DFT results

formula; symmetry; case; theory; remark; result; measured
Mn2Au9Ag; P4/mmm, #123; -; DFT-r2SCAN; not the ground state; "unit-cell edge length a 4.096 angstrom; cell parameter along the c axis 12.32 angstrom"; -
Ag2Zn2InGa; Pm, #6; -; DFT (LDA); doubtful: it includes the strain energy of another functional's geometry; ΔE_mix vs. P3m1 AgZnGa and P3m1 AgZnIn 4.518 meV/atom; -
HfPdZn2; F-43m; (110) surface, 8.9 Å film; DFT-PBEsol; -; computed bandgap energy 0.0 eV; -
Ca5H5BrCl9; P1, #1; close dopant pair; DFT-r2SCAN; -; "computed max. energy gap near E_F 6.074 eV; computed energy gap between occupied and unoccupied states 6.074 eV"; -
Yb5Ag3; Fmmm, #69; point defect Ca_Yb (9-fold site), on 1 of 20 sublattice sites; DFT-HSE06; doubtful: it includes the strain energy of another functional's geometry; substitutional energy -0.1 eV; -
HfZr2Ag; -; (110)-cut slab, with a thickness of about 9 Å; DFT-PBEsol; -; DOS within ~0.2 eV of E_F 1.294 states/eV per atom; -
D019 MoCo3; P63/mmc, #194; -; MACE-MPA-0 (machine-learned potential); -; V/N 12 Å3/atom; volume 11.69 Å³/atom (diffraction)
cadmium(II) sulfide (CdS); R3m, #160; (11-20) surface, film thickness 4.1 Å; r²SCAN+D3(BJ); -; valence band maximum below the vacuum level 6.3 eV; CdS (P63mc): ionisation energy 7.21 eV
(11-20)-oriented Pb3CdSnS5 surface; R3m, #160; film thickness 6.1 Å; vdW-DF2; -; E_vac − E_CBM 4.5 eV; -
BaAg2VSe3S; P1, #1; -; DFT-PBEsol; -; net magnetic moment μ 0.1 Bohr magnetons per atom; -
(100)-oriented Ni8Cu3 surface; C2/m, #12; film thickness 11.3 Å; EAM (force field); -; surface formation energy 3.2 J m-2; -
lutetium digermanate (Lu2Ge2O7); C2/m, #12; (110) surface, film thickness 16.1 Å; DFT-r2SCAN; -; E_vac − E_CBM 2.9 eV; -
Ba2ZnO3; C2/c, #15; point defect Rb_Ba (site 1 of 2), on 1 of 8 sublattice sites; DFT-r2SCAN; -; "unit-cell edge length a 5.770 angstrom; cell parameter along the b axis 11.46 angstrom; cell parameter along the c axis 12.71 angstrom; ⟨d⟩ from the doped site to its 6 NNs 2.918 angstrom; relative change in mean atomic volume 0.411 %"; -
WSi4C5; R3m, #160; point defect P_C (site 1 of 5), 20% P-doped; DFT-PBEsol; doubtful: the average over energy may be far from the value at the Fermi level itself, and can even change the other way; DOS within ~0.4 eV of E_F 0.183 states/eV per atom; -
Ge6Si3C; Cm, #8; point defect Sn_Ge (site 3 of 6), on 1 of 18 sublattice sites; DFT-PBEsol; doubtful: it relaxed to a cell whose proportions differ from the given one's by over 8%; substitutional energy 0.7 eV; -
Au5Cu3; P4/mmm, #123; -; DFT-PBEsol; -; DOS within ~0.2 eV of E_F 0.306 states/eV per atom; -